Ta$_2$Re$_5$GeB$_2$ (P4/mbm, No. 127) was studied in DFT (r2SCAN), where its net magnetic moment μ equals 0.00 Bohr magnetons per atom.
Ca$_3$In$_2$Si$_3$O$_{12}$ garnet was studied in DFT (r2SCAN), where its net magnetic moment μ equals 0.00 Bohr magnetons per atom.
Within DFT (r2SCAN), LaAgTa$_2$O$_7$ (P4$_1$22, No. 91) is found to have a density of 8.11 g/cc, a ΔE vs. competing phases of -1 meV per atom and an atomisation energy per atom of 6.81 eV per atom.
Within DFT (r2SCAN), Lu$_8$Si$_4$O$_{19}$(O$_2$) (P1, No. 1) is found to have a bulk modulus B$_0$ of 105 GPa.
Within DFT (r2SCAN), KSrSc$_4$Au$_6$Ge$_6$ (P3, No. 143) is found to have a density of 8.63 g/cc, an atomisation energy per atom of 4.10 eV per atom and an electronic DOS g(E$_F$) of 0.376 per eV per atom.
Within DFT (r2SCAN), the (211) BaNO₅ScSrW surface (Imm2, orthorhombic) is found to have a surface energy σ of 1.22 J/m^2.
Within DFT (r2SCAN), CaLu$_2$Rh$_2$GeSi$_2$ (Cmc2$_1$, No. 36) is found to have a volume of 18.7 Å³/atom.
Li$_4$Ca$_3$Ge$_2$N$_6$ (C2/m, No. 12) was studied in DD-r2SCANH with spin-orbit coupling, where its excess of the smallest direct bandgap over the fundamental bandgap at the DD-r2SCANH level equals 0.00 eV.
LaAgO$_3$ (Pbcm, No. 57) was studied in DFT (r2SCAN), where its bulk modulus B$_0$ equals 113 GPa.
Within DFT (r2SCAN), Hf2GeSiAs2 (P-4m2) is found to have a heat of formation of -0.73 eV per atom.
RbNaBa$_5$Sc$_4$Sn$_4$ (I4mm, No. 107) was studied in r2SCAN+rVV10, where its elongation of the equilibrium crystal habit equals 1, its particle flatness (Wulff model) equals 2.99, its area fraction of the dominant facet family in the Wulff shape equals 59 %, its mean surface energy of the equilibrium morphology equals 0.37 J/m^2, its E$_f$ of a 5 nm nanoparticle equals -0.404 eV per atom and its Wulff shape sphericity Ψ equals 0.75.
Within r2SCAN+rVV10, the (101) surface plane of CoIn$_3$ (P4$_2$/mnm, No. 136) (non-spin-polarized) is found to have a surface energy σ of 1.15 J/m^2.
Within r2SCAN+rVV10, the (10$\bar{1}$0) surface plane of Ba$_4$Ag$_2$As$_2$SeS (P$\bar{3}$m1, No. 164) is found to have an ionisation energy of 3.41 eV.
Zn$_9$GeS$_{10}$ (C222$_1$, No. 20) was studied in a learned potential, on slabs that it relaxed and DFT didn't, where its mean surface energy γ of the equilibrium morphology (slabs relaxed by ML force field, not by DFT) equals 0.52 J/m^2, its area fraction of the dominant facet family in the Wulff shape (MLIP-relaxed slabs, no DFT relaxation) equals 40 %, its equilibrium morphology flatness from MLFF-optimised slabs without DFT re-optimisation equals 1.61, its elongation of the Wulff construction from slabs optimized with a machine learning interatomic potential but not with DFT equals 1.05 and its Wulff particle sphericity Ψ (surface slabs relaxed by a machine-learning force field, not DFT) equals 0.85.
Within DFT (r2SCAN), Ra3GaN3 (P63/m) is found to have a modulus of elasticity in shear of 16 GPa and a Young modulus of 42 GPa.
Within DFT (r2SCAN), AlTaN2 (P63/mmc) is found to have a heat of formation of -1.40 eV per atom.
Within DFT (r2SCAN), the (120) surface of ZnBeTe2 (Pna21) is found to have a surface energy σ of 0.33 J/m^2.
Al2S3 (R-3c) was studied in r2SCAN+rVV10, where its net magnetic moment μ equals 0.00 Bohr magnetons per atom.
zinc blende cadmium telluride (F$\bar{4}$3m, No. 216) was studied in DD-r2SCANH with spin-orbit coupling, where its excess of the smallest direct bandgap over the fundamental bandgap at the DD-r2SCANH level equals 0.00 eV.
Experimentally, NaTaO3 (Pm-3m) has a volume of 12.15 Å³/atom (diffraction). Within DFT (r2SCAN), cubic sodium tantalate is found to have a volume of 12.3 Å³/atom.
Ni4B3 (Pnma) was studied in DFT-PBEsol, where its net magnetic moment μ equals 0.00 Bohr magnetons per atom.
The (111) surface plane of LiInHfS$_4$ (P4$_1$22, No. 91) was studied in r2SCAN+rVV10, where its surface energy σ equals 0.72 J/m^2.
TiInB (P$\bar{6}$m2, No. 187) was studied in r2SCAN, harmonic, where its frequency of the lowest-lying optic mode at the Brillouin-zone centre (r²SCAN, imaginary taken as negative) equals 55 cm-1, its maximum Γ-point phonon frequency ω$_{max}$ (r²SCAN, no non-analytic term correction) equals 824 cm-1, its softest cell-doubling zone-boundary phonon in r2SCAN (imaginary frequencies given as negative) equals 29 cm-1, its r2SCAN imaginary soft-mode frequency (most negative value, 0 if none) equals 0 cm-1, its highest phonon frequency calculated with r2SCAN equals 825 cm-1 and its average phonon frequency (r2SCAN) equals 329 cm-1.
Ca$_3$Pt$_2$ (P4/mbm, No. 127) was studied in DFT-PBEsol, where its modulus of elasticity in shear equals 29 GPa and its Young modulus equals 75 GPa.